DFT results

When spinel cadmium chromium selenide is calculated with RPBE, the Cr spin moment is 2.93 μB.

When chromium aluminum carbide MAX phase is calculated with PBE0, the Cr spin moment is 1.90 μB and the C spin moment is 0.18 μB.

When yttrium chromate(V) (space group I4_1/amd) is calculated with vdW-DF-cx, the Cr spin moment is 0.74 μB.

Experimentally, MgCr2O4 (Fd-3m) has an ordered moment of 2.2 μB (spinel, for Cr). When spinel magnesium chromite is calculated with r2SCAN+D3, the Cr spin moment is 2.41 μB.

When chromium(II) orthosilicate (space group Fddd) is calculated with revPBE, the Cr spin moment is 2.75 μB.

Measurements on CrAs (Pnma) find an ordered moment of 1.7 μB (orthorhombic MnP-type, powder, for Cr, neutron diffraction). We ran optB86b-vdW on MnP-type chromium arsenide and found that its Cr spin moment is 2.03 μB and its As spin moment is 0.01 μB.

We ran vdW-DF-cx on orthorhombic heptachromium tricarbide and found that its Cr spin moment is 0.00 μB.

Measurements on CrBr3 (R-3) find an ordered moment of 2.74 μB (rhombohedral layered, for Cr, 6 K, neutron powder diffraction). We ran r2SCAN+D4 on chromium tribromide (space group R-3) and found that its Cr spin moment is 2.85 μB.